First-principles data

DFT (PBEsol) gives Sr3Pb2O7 (I4/mmm) (remark: doubtful: two programs disagree under PBEsol) a hole effective mass m_h* harmonically averaged over directions of 1.033 m_e.
MACE-MPA-0 (machine-learned potential) gives Sc4AuCu2Ga (R-3m) a K_0 of 78 GPa.
PET-OMAD-S (machine-learned potential) gives Ag9Al5Cd (R3) an average volume per atom of 18.0 A^3/atom.
SCAN gives Sr4Zr3O10 (I4/mmm) (uniaxial [100] strain of +2%) a conduction-band effective mass of 0.54 m_e.
r2SCAN+D3(BJ)-ATM predicts that La4PSe3 (I4/mmm) (+1.5% (001) biaxial strain) has an electronic density of states near the Fermi level (within about 0.2 eV) of 0.504 states/eV per atom.
MEAM (force field) predicts that WNi8 (I4/mmm) (remark: without LO-TO splitting) has a highest optical phonon frequency at Γ of 299 cm-1.
HSE06 hybrid DFT gives WV3P4 (Pm) an electronic density of states near the Fermi level (within about 0.2 eV) of 0.365 states/eV per atom.
DFT (PBEsol) gives FeRuPtAu5 (Pmm2) a total magnetic moment per atom of 0.53 μ_B/atom.
vdW-DF-cx gives ordered AlP0.5As0.5 (Pmn21) a conduction-band effective mass of 0.32 m_e.
HSE06 hybrid DFT gives MgHF (Pmn21) a calculated E_g (direct) of 6.348 eV and a median energy of optical transitions of 10.54 eV.
r2SCAN meta-GGA gives ordered Cs0.5K2.5As (P3m1) (keeping the CsK5P2 lattice) a K_0 of 18 GPa.
DFT (PBEsol) predicts that CeRuSbO (P4/nmm) (on the lattice of CeRuAsO) has a v_t (polycrystal) of 2.568 km/s and a Debye temperature derived from elastic moduli of 338.3 K.
vdW-DF-C09 gives Sn2Hg2SeTe3 (P3m1) (remark: doubtful: it includes the strain energy of another functional's geometry) a formation energy from the elements of -0.01 eV/atom.
r2SCAN+D3(BJ) gives C24H18N6 (P-1) (-1.2% (010) biaxial strain) an average volume per atom of 9.5 A^3/atom. Experimentally, unstrained C24H18N6 (P-1) has a volume of 10.20 Å³/atom (298 K, diffraction).
r2SCAN meta-GGA predicts that LuNi2TaO6 (R3) has a formation energy from the elements of -2.52 eV/atom.
HSE06 hybrid DFT gives anatase-type SnO2 (I41/amd) a calculated energy band gap of 3.47 eV. Experimentally, SnO2 (phase not stated) has a band gap of 3.6 eV (macroscopic bulk).
TASK gives AlB4N5 (I-4) (+3% uniaxial strain along [001], other dimensions held) a conduction-band effective mass of 0.39 m_e.
DFT (PBEsol) gives CaCN2 (P63/mmc) a hole effective mass m_h* harmonically averaged over directions of 0.837 m_e, a G_H of 19.05 GPa, a Young's modulus (Voigt–Reuss–Hill average) of 52.69 GPa, an elastic modulus C11 of 103.2 GPa and an elastic modulus C12 of 39.94 GPa.
r2SCAN meta-GGA gives Pb2Pt2SSe3 (P4mm) an average volume per atom of 22.8 A^3/atom.
PBEsol+D3 gives SrO2 (Pnma) (at p = 10 GPa) a calculated E_g (direct) of 3.838 eV.
SevenNet-0 (machine-learned potential) predicts that YAlTa2O8 (P2) has a min. optical phonon freq. at Γ (imag. as negative) of 81.72 cm-1.
DFT (PBEsol) predicts that Ti5Mo4Ni (P4/mmm) has an electronic density of states near the Fermi level (within about 0.2 eV) of 1.256 states/eV per atom.
DFT (PBEsol) predicts that BaLuTe2Cl (P4/mmm) has a hole effective mass m_h* harmonically averaged over directions of 0.332 m_e, a G_H of 22.92 GPa, a Young's modulus (Voigt–Reuss–Hill average) of 58.43 GPa, an elastic modulus C11 of 92.30 GPa and an elastic modulus C12 of 21.99 GPa.
DFT (PBEsol) predicts that HgPbSeTe (R3m) has a formation energy from the elements of -0.14 eV/atom.
DFT (PBEsol) predicts that RaBi2O6 (P-31m) has a calculated energy band gap of 1.30 eV.
HSE06 hybrid DFT gives Tl2CaPbBr6 (Fm-3m) a conduction-band effective mass of 0.55 m_e.
optB86b-vdW gives rhombohedral Cr2Se3 (R-3) (-2% (0001) biaxial strain) a total magnetic moment per atom of 1.20 μ_B/atom.
AM05 predicts that Ba3ZnSe4 (R-3c) has a calculated energy band gap of 2.16 eV.
r2SCAN meta-GGA predicts that TaTi3C2Ge2 (Pmm2) (uniaxial [001] strain of -0.8%) has an a of 3.055 angstrom, a b lattice parameter of 5.764 angstrom, a unit-cell edge length c of 6.463 angstrom, a ρ_calc of 7.206 g/cm^3, a mean distance to the closest neighbouring atom of 2.303 angstrom and a distance from tantalum to the closest atom in its first coordination shell of 2.233 angstrom.
DFT (PBEsol) predicts that VPtAl (P63/mmc) (AFM, alternating (10-10) planes) has an electronic density of states near the Fermi level (within about 0.4 eV) of 1.043 states/eV per atom and a total energy referenced to the ferromagnetically initialised calculation of -1.44 meV per V atom.
r2SCAN+D3(BJ) predicts that SNF (P-421c) (at p = 1 GPa) has an absorption edge at α = 10 μm⁻¹ of 4.567 eV, a reflectance R at λ = 589 nm of 11.06 %, an index of refraction at 589 nm of 1.996, an imaginary part of the refractive index at 589 nm of 0.000, an index of refraction at 193 nm of 2.233 and an imaginary part of the refractive index at 193 nm of 0.754.
r2SCAN meta-GGA gives C4H10Cl2N10Zn (C2/c) (at p = 8 GPa) (remark: doubtful) a conduction-band effective mass of 6.74 m_e.